With HSE06, we obtain for Ti6In2O (P-3m1) a volume of 16.0 Å^3/atom.

In the lab, RbScO2 (P63/mmc) at ambient pressure shows a volume of 14.63 Å³/atom (diffraction). With LDA, we obtain for RbScO2 (P63/mmc) (pressurized to 6 GPa) a volume of 13.3 Å^3/atom.

Calculations on CdGeI4 (P2/m) with LDA yield a volume of 34.2 Å^3/atom.

Calculations on AuAgCl6 (R-3) ((0001) biaxial strain, ε = -0.5%) with r²SCAN+D3(BJ)-ATM yield a volume of 23.5 Å^3/atom.

Calculations on Ga3AlN2Sb2 (R3m) with r2SCAN yield a volume of 18.2 Å^3/atom.

When TaN (P6/mmm) is measured, the volume is 11.28 Å³/atom (diffraction). With HSE06, we obtain for TaN (Pm-3m) a volume of 12.5 Å^3/atom.

Calculations on C3S2 (Cmce) with r²SCAN+D3(BJ) yield a volume of 20.9 Å^3/atom.

Calculations on MgRh2Al (P4/mmm) with PBEsol yield a volume of 13.8 Å^3/atom.

With LDA, we obtain for TaIrCuAl (F-43m) a volume of 14.0 Å^3/atom.

Calculations on L12 Al3Y (Pm-3m) with TM yield a volume of 18.8 Å^3/atom.

In experiments on Ru (P63/mmc), the volume is 13.55 Å³/atom (diffraction). Calculations on elemental ruthenium (R-3m) with PBEsol yield a volume of 13.4 Å^3/atom.

With PET-OMat-S (machine-learned potential), we obtain for Cu2In (P4/nmm) a volume of 16.0 Å^3/atom.